DFT results

MnFeCo2Ni4 [Pmm2] (+1.2% uniaxial strain along [001]) was studied in MEAM (force field), where its mean atomic volume equals 11.3 Å³/atom.

Within SevenNet-0 (machine-learned potential), TbTe2 [P4/nmm] (+2.25% biaxial strain in the (001) plane) is found to have a mean atomic volume of 30.0 Å³/atom.

Within optB88-vdW, Cu2O [Pn-3m] (+2.4% biaxial strain in the (111) plane) is found to have a mean atomic volume of 13.2 Å³/atom. In the lab, unstrained Cu2O (Pn-3m) shows a volume of 12.96 Å³/atom (diffraction).

ZrN [P63/mmc] (started as P63/mmc) was studied in LAK, where its mean atomic volume equals 12.4 Å³/atom. Measurements on ZrN (Fm-3m) find a volume of 11.99 Å³/atom (diffraction).